Task: estimate the DFT (r2SCAN) result for TiBiO3 [R-3c].
Answer: calculated Eg 0.00 eV

Q: What does hybrid DFT (HSE06) give for PuRh₃ [Pm3̄m, No. 221] (ε_biax = +3% in the (110) plane, all other strains zero)?
A: The calculated Eg is 0.00 eV.
In the lab, unstrained PuRh3 (AuCu3 type, Pm-3m) shows a band gap of 0 eV (metallic, no gap).

Q: What does hybrid DFT (HSE06) give for MgCd2Hg2Se5 [I-4m2] (+0.8% biaxial strain in the (001) plane)?
A: The calculated Eg is 0.98 eV.

Q: What does vdW-DF give for Ba₄CuAgAu₂O₈ [I4/mmm, No. 139] (2.5 GPa)?
A: The calculated Eg is 0.00 eV.

Task: estimate the hybrid DFT (HSE06) result for α-PbO2-type SnO₂ (uniaxial strain ∥ [001]: +1.2%).
Answer: calculated Eg 3.11 eV
Experimentally, SnO2 (Pbcn) has a band gap of 3.74 eV (film, optical transmission).

Q: What does mTASK give for Y₃ScBi₄O₁₂ [Pm, No. 6]?
A: The calculated Eg is 3.87 eV.

Task: estimate the hybrid DFT (HSE06) result for MnWCr₁₀ [P1̄, No. 2].
Answer: calculated Eg 0.00 eV

Q: What does hybrid DFT (HSE06) give for PbZrO₃ [R3̄, No. 148] (uniaxial strain ∥ [0001]: +1%) (remark: doubtful: it relaxed to a cell whose proportions differ from the given one's by over 8%)?
A: The calculated Eg is 4.05 eV.

Q: What does hybrid DFT (HSE06) give for MnS₆F₂ [C2/m, No. 12] (AFM, alternating (110) planes)?
A: The calculated Eg is 2.48 eV.

Task: estimate the WC result for ordered Cd₀.₂₅Zn₀.₇₅Se [I4̄2m, No. 121].
Answer: calculated Eg 0.91 eV
When Cd0.25Zn0.75Se (alloy, F-43m) is measured, the band gap is 2.46 eV (film, 15 K, photoluminescence).

Task: estimate the TPSS result for YbCu₂ [Fd3̄m, No. 227] (constrained to the YbPt₂ lattice) (remark: 4f levels left out).
Answer: calculated Eg 0.00 eV

Q: What does DFT-PBEsol give for Si3Bi4 [P-43m]?
A: The calculated Eg is 0.00 eV.

Task: estimate the hybrid DFT (HSE06) result for La₂TiN₂Se₂ [I4/mmm, No. 139] (constrained to the La₂ZrN₂Se₂ lattice).
Answer: calculated Eg 0.96 eV

Q: What does DFT (r2SCAN) give for ordered AlAs₀.₂₅Sb₀.₇₅ [Amm2, No. 38]?
A: The calculated Eg is 0.85 eV.

Q: What does BEEF-vdW give for CdHgGe₂P₃As [P1, No. 1] (constrained to the ZnHgGe₂P₃As lattice)?
A: The calculated Eg is 0.62 eV.

Q: What does HSE12s give for RuPtPdCu [F4̄3m, No. 216] (constrained to the FePtPdCu lattice)?
A: The calculated Eg is 0.00 eV.

Task: estimate the hybrid DFT (HSE06) result for Ga₃As₂Sb [Immm, No. 71].
Answer: calculated Eg 0.00 eV

Task: estimate the DFT (r2SCAN) result for Ti₈CoPd₃ [P4/mmm, No. 123].
Answer: calculated Eg 0.00 eV

Q: What does DFT (LDA) give for ScAgSi [P6̄2m, No. 189]?
A: The calculated Eg is 0.00 eV.

Task: estimate the hybrid DFT (HSE06) result for CrMnAs2 [Pmn21] (+0.5% biaxial strain in the (100) plane) (remark: doubtful: it relaxed to a cell whose proportions differ from the given one's by over 8%).
Answer: calculated Eg 0.00 eV

Q: What does hybrid DFT (HSE06) give for La₄As₂SbBi [P2/m, No. 10] (uniaxial strain ∥ [100]: +2.4%)?
A: The calculated Eg is 0.00 eV.

Q: What does MS-B86bl give for Zr₃IrPdIn₃ [P6̄, No. 174]?
A: The calculated Eg is 0.00 eV.

Task: estimate the DFT (r2SCAN) result for FePt₃Ni₂ [P1, No. 1] (Cm ordering).
Answer: calculated Eg 0.00 eV

Q: What does rev-vdW-DF2 give for ZrGe₂S₃Se₃ [Cm, No. 8]?
A: The calculated Eg is 0.00 eV.